Computed values

## Y3CuO (space group Cmcm), no spin
DFT (r2SCAN) results
volume per atom: 20.4 Å^3/atom

## Ti4CrGe3 (space group I4/mcm)
DFT (r2SCAN) results
volume per atom: 15.4 Å^3/atom

## molybdenum germanide (MoGe2) (space group Pnma, orthorhombic)
DFT (r2SCAN) results
volume per atom: 15.7 Å^3/atom
measured: volume = 15.65 Å³/atom (diffraction)

## zinc gallium aluminum oxide (ZnGaAlO4) (space group Imma, orthorhombic)
r²SCAN+rVV10 results
volume per atom: 9.8 Å^3/atom

## Ti5GeSi2 (space group I4/mcm, tetragonal)
DFT (r2SCAN) results
volume per atom: 15.6 Å^3/atom

## LaCd3(CN2)2F5 (space group Cm, monoclinic)
hybrid DFT (HSE06) results
volume per atom: 13.3 Å^3/atom

## titanium mercury carbide (Ti3HgC2) (space group P63/mmc, hexagonal)
DFT (r2SCAN) results
volume per atom: 13.2 Å^3/atom

## chalcopyrite MgSnAs2
DFT (r2SCAN) results
volume per atom: 27.6 Å^3/atom